Computed values

triclinic AuCuNi3Sn2 (No. 1), neutral Cu vacancy (V_{Cu}), supercell of 35 atoms | DFT-r2SCAN | average DOS within approximately ±0.4 eV of the Fermi level 0.650 states/eV per atom
trigonal Fe2Co3Pd3 (No. 156) | DFT-r2SCAN | B_0 182 GPa
Ti6In2O (P-3m1) | MACE-MPA-0 (machine-learned potential) (remark: doubtful: the cell is unstable against strain in DFT) | stiffness matrix element C44 61.07 GPa | VRH Poisson's ratio 0.299 | speed of sound (longitudinal, polycrystalline) 5.779 km s⁻¹ | transverse acoustic velocity v_T in polycrystalline form 3.092 km s⁻¹ | Debye characteristic temperature from elastic data 405.0 K
Mg2Al2S2Se3, neutral Se vacancy (V_{Se}) (3-fold site) in a sheet, relative to the pure elements, supercell of 36 atoms | DFT (LDA) (remark: doubtful: it includes the strain energy of another functional's geometry) | ΔE_f 3.97 eV
Sb4SeTe5 (R3m) | r²SCAN+D4 (remark: doubtful: it includes the strain energy of another functional's geometry) | enthalpy of formation -0.15 eV atom⁻¹
tetragonal ScRuCoP2(100) slab (No. 119), 5.7 Å thick film | DFT-PBEsol | surface energy σ 2.12 J m-2
hexagonal Hf4AlC2Se(11-20) slab (No. 187), 6.6 Å thick film | DFT-HSE06 | work function Φ 3.42 eV
antifluorite magnesium germanide (No. 225) | DFT-PBEsol | B_0 53 GPa; vs experiment: bulk modulus = 54.6 GPa (single crystal, from measured single-crystal elastic constants)
Sr2MgBi2 (Cmc21) | r²SCAN+SOC | hole effective mass m_h* harmonically averaged over directions 0.125 mₑ
monoclinic SiGe2N4(010) slab (No. 11), 6.0 Å thick film | DFT-r2SCAN | computed lowest direct band-gap energy E_dir 1.760 eV
monoclinic InAlSe2(001) slab (No. 15), 17.2 Å thick film | DFT-HSE06 | mean distance to the closest neighbouring atom 2.528 Å | slab thickness between the outermost nuclei 16.12 Å | minimum atomic pair distance r_min 2.271 Å
Heusler TiCo2Al, substitutional W impurity at the Ti site (W_{Ti}), 1 of 8 replaced | DFT-r2SCAN | substitution energy E_sub 1.18 eV
tetragonal V4Fe5Ga(110) slab (No. 123), 4.0 Å thick film | DFT (LDA) (remark: doubtful: it includes the strain energy of another functional's geometry) | surface energy σ 2.76 J m-2
tetragonal Zr2AuAg (No. 123) | DFT-r2SCAN | enthalpy of formation -0.26 eV atom⁻¹
rhombohedral PtAg2Cu3(11-20) slab (No. 160), 6.8 Å thick film | DFT-PBEsol | average DOS within approximately ±0.2 eV of the Fermi level 0.406 states/eV per atom
Ti4Nb3Pd (Pmmm), neutral Ti-on-Nb antisite (8-fold site), 32-atom cell, from the pure elements | DFT-r2SCAN | ΔE_f -0.14 eV
CaVO3, (100) thin film, ~8 Å thick, outermost O replaced by S | HSE12s | maximum atom-resolved spin moment 1.536 Bohr magnetons
In4Ga3AlSe8 (P-42m), neutral In vacancy, 32-atom cell, from the pure elements | DFT-HSE06 (remark: doubtful: it includes the strain energy of another functional's geometry) | ΔE_f 1.10 eV
orthorhombic Rb2Li4SbBi (No. 25), neutral interstitial Rb (Rb_{i}), supercell of 32 atoms | DFT-HSE06 | computed largest spacing between adjacent energy levels near the Fermi level 0.960 eV | computed highest occupied to lowest unoccupied eigenvalue gap 0.000 eV
Ca4Pd2N (I4/mmm), (100) surface, 4.7 Å film | HSE03 (remark: doubtful: it includes the strain energy of another functional's geometry) | surface energy σ 0.59 J m-2
monoclinic InGa2BAs4(010) slab (No. 8), 7.8 Å thick film | HSE03 | computed E_g 1.29 eV
α-gallium fluoride | DFT-r2SCAN | computed E_g 6.22 eV; vs experiment: band gap = 9.8 eV
MgLa2Zn (P4/mmm), Y substituting for La, 1 in 16 | DFT-HSE06 | average DOS within approximately ±0.4 eV of the Fermi level 0.776 states/eV per atom
monoclinic In2Ga2STe5 (No. 8) | PET-OMat-S (machine-learned potential) | B_0 18 GPa